| Crystal | Symmetry | Functional | Remark | Cell volume per atom [Å³/atom] | observed |
|---|---|---|---|---|---|
| VNb2CN2 | I4/mmm | r2SCAN meta-GGA | - | 10.4 | - |
| SnTaSbO$_{6}$ | C2, no. 5 | HSE06 hybrid DFT | - | 12.9 | - |
| LaPdSn$_{2}$Si | I4mm, no. 107 | TM | - | 22.3 | - |
| Hg$_{3}$SSe$_{2}$ | Cc, no. 9 | r2SCAN meta-GGA | - | 28.3 | - |
| TiPd | P4/nmm, no. 129 | r2SCAN meta-GGA | - | 15.7 | TiPd (Pm-3m): volume = 16.08 Å³/atom (diffraction) |
| CsKH2O2 | P1 | DFT (PBEsol) | doubtful: it relaxed to a cell whose proportions differ from the given one's by over 8% | 16.0 | - |
| CaPb$_{2}$TeO$_{6}$ | C2/m, no. 12 | HSE06 hybrid DFT | - | 14.3 | - |
| Mo2InSn3 | Fmm2 | PET-OMat-S (machine-learned potential) | - | 21.2 | - |
| LiZn$_{2}$AlO$_{4}$ | I$\bar{4}$2m, no. 121 | AM05 | - | 11.0 | - |
| SrGe$_{2}$Br$_{5}$Cl | Cm, no. 8 | DFT (PBEsol) | - | 32.3 | - |
| Zr$_{6}$WPt | I4/mmm, no. 139 | PET-OMAD-S (machine-learned potential) | - | 20.0 | - |
| Ca$_{2}$In$_{3}$GaTe$_{8}$ | Pm, no. 6 | HSEsol | - | 32.5 | - |